Ag5Nb8O24 (P222)
functional: r2SCAN
mean atomic volume: 12.7 A^3/atom

chalcopyrite BeSnAs2 (I-42d)
functional: r2SCAN
mean atomic volume: 22.3 A^3/atom

β-CuSCN (R3m)
functional: HSE06
mean atomic volume: 17.9 A^3/atom
lab value: CuSCN (Pbca): volume = 16.53 Å³/atom (diffraction)

Ta2MoOs (Fm-3m)
functional: r2SCAN
mean atomic volume: 16.2 A^3/atom

Sn2Ge9Si4 (C2221)
functional: r²SCAN+rVV10
mean atomic volume: 23.6 A^3/atom

Na2Mg2NiAl22Ti2O41 (C2/m)
functional: r2SCAN
mean atomic volume: 9.9 A^3/atom

Fe7Rh2Al (P4/mmm)
functional: r2SCAN
mean atomic volume: 12.4 A^3/atom

Ce8Pt2HfO20 (C2)
functional: r²SCAN+U
mean atomic volume: 13.2 A^3/atom

Nd15Bi2O4(AsO4)15 (P1)
functional: r2SCAN
mean atomic volume: 13.4 A^3/atom

Ca3Mg2As3 (P63/mcm)
functional: r²SCAN+rVV10
mean atomic volume: 23.2 A^3/atom

Rb2Y2Ti3O10 (P21/c)
functional: r2SCAN
mean atomic volume: 13.2 A^3/atom

Fe3Co8Ni12B6 (Fm-3m)
functional: r2SCAN
mean atomic volume: 9.6 A^3/atom

LiAlSi2N4 (Pmn21)
functional: r2SCAN
mean atomic volume: 9.7 A^3/atom

Be6HgH12 (R-3)
functional: r²SCAN+rVV10
mean atomic volume: 9.5 A^3/atom

Sc4Ir3Tl2 (Cmmm)
functional: r2SCAN
mean atomic volume: 19.4 A^3/atom

RaHgTe2 (I4/mcm)
functional: r²SCAN+rVV10
mean atomic volume: 34.7 A^3/atom

Ti2CuAl5 (P4/mmm)
functional: r2SCAN
mean atomic volume: 14.9 A^3/atom

Y10Ge5Sb (Amm2)
functional: r2SCAN
mean atomic volume: 25.6 A^3/atom

HfZrSe (P4/nmm)
functional: r2SCAN
mean atomic volume: 21.3 A^3/atom

Ag2MgO4 (I41/amd)
functional: r2SCAN
mean atomic volume: 13.4 A^3/atom

NaZr2CS2 (P-3m1)
functional: r2SCAN
mean atomic volume: 17.1 A^3/atom

BaCa11Si4Se10 (P21/m)
functional: r2SCAN
mean atomic volume: 26.4 A^3/atom

Mg3WO6 (R-3)
functional: HSE06
mean atomic volume: 10.9 A^3/atom

HfBe2C2 (P-3m1)
functional: HSE06
mean atomic volume: 9.2 A^3/atom

Zn4Ta2O9 (P-3c1)
functional: r2SCAN
mean atomic volume: 10.9 A^3/atom

LaRuGe (P21/c)
functional: r2SCAN
mean atomic volume: 21.7 A^3/atom

Li4Mo3S5 (P-1)
functional: r2SCAN
mean atomic volume: 16.1 A^3/atom

ErCoSi (P4/nmm)
functional: r2SCAN
mean atomic volume: 17.0 A^3/atom

La2ReC (P4/mbm)
functional: r2SCAN
mean atomic volume: 27.0 A^3/atom

Mg2ZnTe3O12 (Pbcn)
functional: HSE06
mean atomic volume: 11.4 A^3/atom

NaRu4Ga2Al3 (P4/mmm)
functional: r²SCAN+rVV10
mean atomic volume: 14.6 A^3/atom

Sr2EuBiO6 (P21/c)
functional: r2SCAN
mean atomic volume: 15.2 A^3/atom